Calculated properties

formula  symmetry  case  experimental value  method  cell volume per atom [Å3/atom]
trigonal TaBGe2  #156  -  -  rSCAN  17.2
rhombohedral ordered In0.5Ga0.5P0.5As0.5  #160  -  -  PBE+D3(BJ)  24.5
matlockite (PbFCl)  #129  uniaxial strain ∥ [001]: -4.5%  unstrained PbFCl (P4/nmm): volume = 20.31 Å³/atom (diffraction)  PET-OMAD-S (machine-learned potential)  19.6
orthorhombic Pb2BiNbO6  #38  -  -  MACE-MPA-0 (machine-learned potential)  17.6
SnGe3O8  C2/m  +1% uniaxial strain along [001]  -  PET-OMat-S+D3(BJ) (machine-learned potential)  10.3
Tl3NSe3  R3m  -  -  r2SCAN  26.6
orthorhombic ordered NiGe0.5Si0.5  #31  uniaxial strain ∥ [010]: -1%  -  PET-OMat-S (machine-learned potential)  12.8
tetragonal K4PtNiH4  #123  uniaxial strain ∥ [110]: -1%  -  MACE-MPA-0+D3(BJ) (machine-learned potential)  19.5